[WC] WS₂, sheet, +3% uniaxial strain along a shortest lattice vector: strain energy = 10.57 meV atom⁻¹, 2D uniaxial stress σ (positive in tension) = 3.870 N/m
[GGA-PBEsol] monoclinic LiBO₂, -1.5% uniaxial strain along [001]: d_max from O to its first coordination shell = 1.413 angstrom, average transverse strain = 0.047 %
[PBE+D3] Al₂SiO₅ [Cmcm]: mean atomic volume = 9 Å^3/atom; vs expt.: Al2SiO5 (P-1): volume = 9.13 Å³/atom (diffraction)
[MACE-MPA-0 (machine-learned potential)] TiSiC2 [P63mc]: wavenumber of the lowest-lying optical phonon at the Brillouin zone centre (negative if imaginary) = 97.34 cm⁻¹
[mBJ] Ba2ZrSnO6 [P4/mmm], -1.2% biaxial strain in the (001) plane: calculated band gap = 3.6 eV; vs expt.: unstrained BaZr0.5Sn0.5O3 (alloy, Pm-3m): band gap = 4.2 eV (UV-vis diffuse reflectance at room temperature)
[DFT-LDA] CdZnSSe [P3m1], -2.4% uniaxial strain along [0001]: strain energy = 4.160 meV atom⁻¹, uniaxial normal stress (compression negative) = -2.364 GPa
[GGA-PBEsol] Ba₂NiWSe₆ [Fm3̄m]: heat of formation = -0.8 eV/atom
[SevenNet-l3i5 (machine-learned potential)] tetragonal AgInS₂, -2% biaxial strain in the (110) plane (remark: without LO-TO splitting): highest Γ-point phonon frequency = 304 cm⁻¹
[HSE06@PBE] TaSbO5 [P2/m], +2.4% biaxial strain in the (001) plane: calculated band gap = 1.8 eV
[GFN1-xTB (tight binding)] SiGe [P3m1], at 3 GPa (remark: without LO-TO splitting): highest Γ-point phonon frequency = 460 cm⁻¹; vs expt.: Si0.5Ge0.5 (diamond-type random alloy, Fd-3m): highest zone-centre phonon = 490 cm⁻¹ (film, 300 K, Raman scattering)
[PBE+U] Sr₃RuMnO₇ [I4mm]: total magnetic moment per atom = 0.5 μB per atom
[GGA-PBE] ScGa2AlN4 [P3m1] (remark: doubtful: it includes the strain energy of another functional's geometry): heat of formation = -1.0 eV/atom